KScTeSe (P1, No. 1) / HSE / calculated bandgap energy: 1.89 eV
TlAlPAs (P3m1, No. 156), cell parameters taken from InAlPAs / HSE / calculated bandgap energy: 0.66 eV
2H-NbS2, uniaxially strained by +2% along [11-20] / HISS / calculated bandgap energy: 0.00 eV; vs measured: unstrained NbS2 (2H, P63/mmc): band gap = 0 eV (a metal, no gap)
RbLiCd3O4 (Cm, No. 8), uniaxially strained by +0.5% along [010] / GW (G₀W₀@HSE06) / calculated bandgap energy: 2.33 eV
Al4NP3 (P3m1) / B1WC / calculated bandgap energy: 1.35 eV
Pd2Au8InSn (P-1, No. 2) / HSE / calculated bandgap energy: 0.00 eV
BeZn4SeTe4 (Imm2, No. 44), biaxial ε_∥ = +1.5%, (001) plane / HSE / calculated bandgap energy: 2.33 eV
NaPSe3 (C2/m) / GGA-PBEsol / calculated bandgap energy: 1.13 eV
ordered InSe0.75S0.25 (R3m, No. 160), biaxial ε_∥ = -1%, (0001) plane / HSE06+D3(BJ) / calculated bandgap energy: 1.44 eV
NaLaIn2Br6 (R3, No. 146) / DD-RSH-CAM / calculated bandgap energy: 5.20 eV
Zn6SeTe5 (P3m1, No. 156) / HSE / calculated bandgap energy: 1.62 eV
La2Zn3Al (Cm) / HSE / calculated bandgap energy: 0.00 eV
NaGaGeO4 (I-4, No. 82) / DD-PBE0 / calculated bandgap energy: 6.87 eV
TlHfS2Cl (P21/m, No. 11), uniaxially strained by -1.5% along [010] / GW (G₀W₀@HSE06) / calculated bandgap energy: 2.68 eV
Ga2AlSb3 (Pmm2) / PBE0 / calculated bandgap energy: 1.58 eV
WPt3 (Pm-3m, No. 221), cell parameters taken from WNi3 / HISS / calculated bandgap energy: 0.00 eV
NbMnRuIr (F-43m), -0.5% biaxial strain in the (111) plane / GGA-PBEsol / calculated bandgap energy: 0.00 eV
chalcopyrite CuAlTe2, biaxial ε_∥ = -3%, (100) plane / DFT-LDA / calculated bandgap energy: 1.08 eV; vs measured: unstrained CuAlTe2 (chalcopyrite, I-42d): band gap = 2.06 eV (300 K)
Ca4AuZn (P4/mmm, No. 123) / HSEsol / calculated bandgap energy: 0.00 eV
IrC2 (Immm, No. 71) / HSE / calculated bandgap energy: 0.00 eV
KHSe (R3m, No. 160) / HSE03 / calculated bandgap energy: 3.47 eV
half-Heusler HfPdSn, pressure: 1.5 GPa / r²SCANh / calculated bandgap energy: 0.83 eV
RbIBr2 (R-3m, No. 166) / HSE / calculated bandgap energy: 2.76 eV
HfTiGe4 (Amm2) / HSE / calculated bandgap energy: 0.00 eV
Sb2Se2Te (R-3m, No. 166) / HSE06+D3(BJ) / calculated bandgap energy: 0.71 eV
Sr4Ti3O10 (I4/mmm, No. 139), biaxial ε_∥ = +0.5%, (001) plane / LC-ωPBE+SOC / calculated bandgap energy: 8.64 eV; vs measured: Sr4Ti3O10 (I4/mmm): band gap = 3.39 eV (film, 49.3 nm, in the basal plane, ellipsometry and reflectivity)
InHF2 (C2/m) / HISS / calculated bandgap energy: 3.46 eV
MgCd2Se2Te (Cmc21, No. 36), cell parameters taken from MgZn2Se2Te / HSE / calculated bandgap energy: 1.82 eV
Nb3Cu (Pm-3n, No. 223) / MS2 / calculated bandgap energy: 0.00 eV
W2Mo (Cmcm, No. 63) / HISS / calculated bandgap energy: 0.00 eV
AgInSnTeSe3 (P1, No. 1) / HSE / calculated bandgap energy: 1.50 eV
MgZn2O3 (P3m1, No. 156), biaxial ε_∥ = +4.5%, (0001) plane / HSE / calculated bandgap energy: 2.80 eV; vs measured: MgZn2O3 (alloy, P63mc): band gap = 3.99 eV (film, optical transmission)